DFT results

Within DFT-HSE06, In3LuC6N12 in R3 is found to have a theoretical electronic band gap of 3.74 eV.
Within DFT-r2SCAN, Mg2CdZnO4 in P4mm (-1.5% biaxial strain in the (001) plane) is found to have a theoretical electronic band gap of 0.87 eV.
Within DFT-HSE06, AgBa2 in Amm2 is found to have a theoretical electronic band gap of 0.00 eV.
RhLaCa2Sr in P4/mmm (fixed SrCa2LaNi cell) was studied in HISS, where its theoretical electronic band gap equals 0.00 eV.
VTi3Zr2O2 in Imm2 (uniaxially strained by -3.6% along [010]) was studied in DFT-HSE06, where its theoretical electronic band gap equals 0.00 eV.
LiO in P-6m2 (at 8 GPa) was studied in DFT-HSE06, where its theoretical electronic band gap equals 3.76 eV. In experiments on LiO (P63/mmc) at ambient pressure, the optical gap is 3.0 eV (powder, 295 K, UV/Vis diffuse reflectance).
TiSe2 in P6_3mc ((0001) biaxial strain, ε = -1.6%) was studied in optB88-vdW, where its theoretical electronic band gap equals 0.00 eV. When unstrained TiSe2 (P-3m1) is measured, the band gap is 0.07 eV.
MgCaSrPAs in Cmc2_1 (under 1 GPa pressure) was studied in DFT-HSE06, where its theoretical electronic band gap equals 1.78 eV.
ZrNb2Mg2 in I4/mmm was studied in DFT-HSE06, where its theoretical electronic band gap equals 0.00 eV.
Within r2SCAN+D3(BJ), orthorhombic tridymite (SiO2) in C222_1 (under 3 GPa pressure) is found to have a theoretical electronic band gap of 6.58 eV. When SiO2 (α-quartz, P3121) at ambient pressure is measured, the band gap is 8.9 eV.
B7N6Sb in R3m was studied in mBEEF, where its theoretical electronic band gap equals 0.00 eV.
Within GW (G0W0@HSE06), ordered Ge0.5Sn0.5S1.5Se0.5 in Pm is found to have a theoretical electronic band gap of 1.55 eV.
InSCl in P3m1 was studied in HSE06+D3, where its theoretical electronic band gap equals 3.13 eV.
WPtCd in P4/nmm (+3% biaxial strain in the (001) plane) was studied in LDA (VWN), where its theoretical electronic band gap equals 0.00 eV.
Within revPBE0, LaAgO3 in Ama2 (on the lattice of LaCuO3) is found to have a theoretical electronic band gap of 3.68 eV.
Within MS1, BiAlSb2S6 in R3m is found to have a theoretical electronic band gap of 0.96 eV.
RhRuMoSi in I4/mmm was studied in DFT-HSE06, where its theoretical electronic band gap equals 0.00 eV.
Within DFT-HSE06, Ba3ZnN2O in P4/mmm is found to have a theoretical electronic band gap of 1.26 eV.
Within RS-DDH, ordered Cd0.25Zn0.75S0.625Se0.375 in P3m1 is found to have a theoretical electronic band gap of 2.04 eV.
NiSc in Pm-3m was studied in HISS, where its theoretical electronic band gap equals 0.00 eV.
ScMg4Sr in F-43m was studied in DFT-PBEsol, where its theoretical electronic band gap equals 0.00 eV.
Within SCAN0, AlCsH4 in F-43m is found to have a theoretical electronic band gap of 6.59 eV.
Ga2CaSiN4 in I-42m (under 12 GPa pressure) was studied in DFT-HSE06, where its theoretical electronic band gap equals 3.54 eV.
Within DFT-HSE06, TaS2 in R-3m is found to have a theoretical electronic band gap of 0.00 eV.